| Formula | Space group | System | Method | Remark | Result | experiment |
|---|---|---|---|---|---|---|
| FeNiBr4 | - | 2D sheet | PBEsol | - | mean distance to the nearest neighbour 2.522 Å; height between the outermost atoms 2.907 Å; lattice constant a 3.625 Å; lattice constant b 6.322 Å; mean distance from the Fe site to its 6 nearest neighbours 2.560 Å | - |
| TiSnNbS6 | P3m1 | -1% [11-20] uniaxial strain | LDA | - | density of states within about 0.2 eV of the Fermi level 0.299 states/eV per atom | - |
| fluorite-type cobalt disilicide | - | - | LDA | - | volume 12.2 Å³ per atom | volume 12.87 Å³/atom (diffraction) |
| SnSi2 | P-3m1 | - | TPSS | - | density of states within about 0.2 eV of the Fermi level 0.312 states/eV per atom | - |
| Sc2H3P3O9 | P63/m | under biaxial strain of +3.6% in the (0001) plane, other dimensions fixed | PBE | without LO-TO splitting | top optical phonon 2415 cm⁻¹ | - |
| WMoReS6 | - | sheet | PBEsol | - | density of states within about 0.2 eV of the Fermi level 0.527 states/eV per atom | - |
| HfTi3AlN3 | P-6m2 | - | rVV10 | - | density of states within about 0.4 eV of the Fermi level 0.315 states/eV per atom | - |
| GeSb2Se2Te2 | - | 2D sheet | RPBE | doubtful | ionization potential 4.60 eV | - |
| In4Ga3As7 | R3m | - | PBEsol | doubtful | elastic constant C44 27.26 GPa; Poisson's ratio (Hill average) 0.303; Vickers hardness (empirical estimate) 4.091 GPa; longitudinal speed of sound in a polycrystal 4.184 km/s; transverse speed of sound in a polycrystal 2.224 km/s; elastic Debye temperature 250.3 K | - |
| LaInV2O8 | I-4m2 | keeping the LaYV2O8 lattice | PBEsol | doubtful | hole mass (harmonic mean over directions) 3.972 m_e | - |
| ZnSiO3 | Pnma | - | rigid-ion Morse (force field) | without LO-TO splitting | top optical phonon 938 cm⁻¹ | - |
| LaAg2 | P6/mmm | - | MACE-MPA-0 (machine-learned potential) | - | volume 25.0 Å³ per atom | - |
| Al3SbAs2 | P3m1 | (0001)-plane biaxial strain: -4.5% | GLLB-SC | - | theoretical smallest direct gap 1.094 eV | - |
| Ru4Ge3Si | R3 | -2.25% biaxial strain in the (0001) plane | r²SCAN | - | energy relative to the unstrained cell 19.54 meV/atom; mean in-plane stress, positive in tension -10.06 GPa | - |
| CeMg | Pm-3m | +0.8% [001] uniaxial strain | PET-OMat-S (machine-learned potential) | without LO-TO splitting | top optical phonon 217 cm⁻¹ | - |
| Ag3Bi2SbS6 | P-3m1 | at 3 gigapascals | PBE | - | volume 21.2 Å³ per atom | - |
| TiVO4 | Cmmm | under biaxial strain of +2.4% in the (100) plane, other dimensions fixed | LDA | - | density of states within about 0.2 eV of the Fermi level 0.528 states/eV per atom; spin polarisation near the Fermi level 98.79 %; largest spin moment on one atom 1.030 μB | - |
| Mn2BiCl | P-6m2 | - | HSE06 | - | theoretical band gap 0.16 eV | - |
| VCoSi | Amm2 | (001)-plane biaxial strain: +1.5% | PBEsol | - | longest distance from Co to its first shell of neighbours 2.704 Å; strain normal to the (001) plane -0.980 % | - |
| AuCuSn2 | P-3m1 | +2% biaxial strain in the (0001) plane | PBEsol | - | density of states within about 0.4 eV of the Fermi level 0.344 states/eV per atom; energy relative to the unstrained cell 7.809 meV/atom; mean in-plane stress, positive in tension 3.151 GPa | - |
| LaYCo4P4 | C2/m | FM ordering | LDA (VWN) | - | density of states within about 0.2 eV of the Fermi level 0.580 states/eV per atom; spin polarisation near the Fermi level -10.27 %; largest spin moment on one atom 0.656 μB | - |
| KNaPt4Se3S3 | Cm | (001)-plane biaxial strain: +1.6% | PW91 | - | theoretical band gap 0.94 eV | - |
| As2Se3 | - | sheet, -0.8% uniaxial strain along a shortest lattice vector | LDA | - | theoretical band gap 1.31 eV | - |
| Nb5Te4 | I4/m | on the lattice of Nb5Se4 | r²SCAN | - | mean distance to the nearest neighbour 2.692 Å; mean distance from the Te site to its 6 nearest neighbours 2.761 Å | - |